optB88-vdW run on SrC2-II in C2/c, -2% uniaxial strain along [001] finished: atomic volume = 19.2 Å³ per atom; vs observed: unstrained SrC2 (C2/c): volume = 19.25 Å³/atom (diffraction)
PBEsol run on calcium zinc hydride Ca2ZnH6 in I4/mmm, no. 139 finished: atomic volume = 9.7 Å³ per atom
WC run on barium copper selenide BaCu2Se2 in I4/mmm, no. 139 finished: modulus of rigidity (Hill average) = 22.44 GPa, Young's modulus (Voigt–Reuss–Hill average) = 60.27 GPa, elastic stiffness coefficient c11 = 115.7 GPa, elastic stiffness coefficient c12 = 25.14 GPa, elastic stiffness coefficient c13 = 47.48 GPa
r2SCAN run on HfV5CN5 in P3m1, no. 156, biaxially strained by -3.6% in the (0001) plane, cell otherwise fixed finished: average nearest-neighbor distance = 2.041 Å, minimum first-shell distance around V = 2.006 Å, first-shell V bond distance (max.) = 2.056 Å
PBE run on ordered In0.75Ga0.25Te0.875S0.125 in Amm2, no. 38 finished: atomic volume = 31.7 Å³ per atom
PBE run on Ge5C3 in P-43m, no. 215, -2% strain applied along the [001] axis finished: frequency of the lowest Γ-point optical mode (negative values denote imaginary frequencies) = 135.1 cm-1
PET-OMAD-S+D3(BJ) (machine-learned potential) run on ordered Sr0.75Ca0.25Se in Cmmm, no. 65 (remark: without LO-TO splitting) finished: maximum zone-center phonon frequency (no LO-TO splitting) = 206 cm-1
rev-vdW-DF2 run on TaSSe in P-6m2, on the lattice of ReSSe finished: theoretical VBM–CBM gap = 0.00 eV; vs observed: unstrained TaSSe (phase not stated): band gap = 0 eV (a metal, no gap)
r2SCAN run on ScBN2 in P3m1, no. 156 (remark: doubtful) finished: electron band mass = 0.92 m_0
HSE06@PBE run on ordered Sn0.5Ge1.5SiN4 in Pm, no. 6 finished: theoretical VBM–CBM gap = 3.40 eV
PBE run on ordered Ge0.1875Si0.8125 in Pm, no. 6 finished: lattice parameter a = 6.766 Å, b-axis lattice constant = 3.909 Å, unit-cell parameter c = 12.95 Å, density = 2.870 g/cm^3, average nearest-neighbor distance = 2.378 Å, β angle of the conventional unit cell = 100.0 degrees
PW91 run on AlBAsSb in R3m, no. 160, -0.75% equibiaxial strain in (0001) finished: electronic density of states near the Fermi level (within about 0.2 eV) = 0.183 states/eV per atom, mean Fermi speed = 3.941 10⁵ m/s
PBEsol run on chromium palladium cobalt oxide CrPd3Co2O6 in C2/m, no. 12, biaxially strained by +1.5% in the (001) plane, cell otherwise fixed finished: magnetic moment per atom = 0.25 Bohr magnetons per atom
PET-MAD-S 1.6 (machine-learned potential) run on L10 PdZn in P4/mmm, -0.8% uniaxial strain along [001] (remark: without LO-TO splitting) finished: maximum zone-center phonon frequency (no LO-TO splitting) = 199 cm-1
r2SCAN run on 6H-zinc sulfide finished: modulus of rigidity (Hill average) = 35.63 GPa, Young's modulus (Voigt–Reuss–Hill average) = 92.85 GPa, elastic stiffness coefficient c11 = 129.3 GPa, elastic stiffness coefficient c12 = 59.95 GPa, elastic stiffness coefficient c13 = 45.13 GPa; vs observed: ZnS (phase not stated): shear modulus = 33 GPa (ceramic, 293 K, polycrystal average computed from measured single-crystal data), Young's modulus = 74.5 GPa (FLIR grade)
revPBE run on B2 YZn finished: theoretical VBM–CBM gap = 0.00 eV; vs observed: band gap = 0 eV (a metal, no gap)
r2SCAN+D3(BJ) run on K2CdF2Br2 in P4/mmm, no. 123, same cell size and shape as K2CdF2I2 finished: electron band mass = 0.52 m_0
r2SCAN run on ordered Ta0.5Nb0.5C in Ama2, no. 40 (remark: doubtful: it includes the strain energy of another functional's geometry) finished: energy relative to the ordered P-6m2 structure = 0.160 meV per atom
r2SCAN run on CoNiSi4 in Imma finished: electronic density of states near the Fermi level (within about 0.4 eV) = 0.166 states/eV per atom, energy relative to the ordered R-3m structure = -1.843 meV per atom
PBEsol run on HfSiC2 in P63mc, +0.8% biaxial strain in the (0001) plane (remark: without LO-TO splitting) finished: maximum zone-center phonon frequency (no LO-TO splitting) = 833 cm-1
r2SCAN+rVV10 run on gallium lutetium oxide GaLuO3 in P63/mmc, no. 194 finished: atomic volume = 12.8 Å³ per atom
PBE run on thallium niobium selenide Tl3NbSe4 in I-43m, no. 217, +2% equibiaxial strain in (110) finished: atomic volume = 33.0 Å³ per atom
GW (G₀W₀@PBE) run on ZrTiO4 in P-4m2 finished: theoretical VBM–CBM gap = 3.84 eV; vs observed: ZrTiO4 (alloy, Pbcn): band gap = 3.65 eV (diffuse reflectance at room temperature)
PBE run on Ga2AlNP2 in Imm2, no. 44, at 20 GPa (remark: without LO-TO splitting) finished: maximum zone-center phonon frequency (no LO-TO splitting) = 685 cm-1
LDA run on intermetallic MnSnBi in Fmmm, no. 69 finished: magnetic moment per atom = 0.99 Bohr magnetons per atom
r2SCAN run on MgHg2STe2 in P3m1, no. 156 finished: elastic stiffness coefficient c44 = 12.14 GPa, Poisson's ratio (Voigt–Reuss–Hill average) = 0.361, polycrystalline longitudinal sound velocity = 3.112 km s⁻¹, polycrystalline transverse sound velocity = 1.450 km s⁻¹, Debye temperature from elastic constants = 154.0 K
PBE run on CoPd2Si6 in I4/mmm finished: density = 5.415 g/cm^3, average nearest-neighbor distance = 2.414 Å, lattice parameter a = 3.828 Å, unit-cell parameter c = 18.43 Å, average nearest-neighbor distance at the 8-coordinate Pd site = 2.521 Å
rigid-ion Morse (force field) run on SnGeO4, sheet, +1.6% uniaxial strain along a shortest lattice vector, other dimensions held finished: frequency of the lowest Γ-point optical mode (negative values denote imaginary frequencies) = 122.7 cm-1
Stillinger-Weber (force field) run on Cd3Hg3S5Te in P3m1, no. 156 finished: bulk modulus = 62 GPa
PBEsol run on scandium lanthanum indium oxide ScLa2InO6 in R3, no. 146 finished: atomic volume = 13.7 Å³ per atom
r2SCAN run on MoSSe, sheet, +2% biaxial strain in its plane finished: average nearest-neighbor distance = 2.467 Å, geometric thickness (center to center of the outermost atoms) = 3.165 Å, minimum first-shell distance around S = 2.431 Å, first-shell S bond distance (max.) = 2.431 Å
LDA run on rubidium hafnium oxide Rb2Hf2O5 in P4/mmm, no. 123 finished: heat of formation = -3.26 eV per atom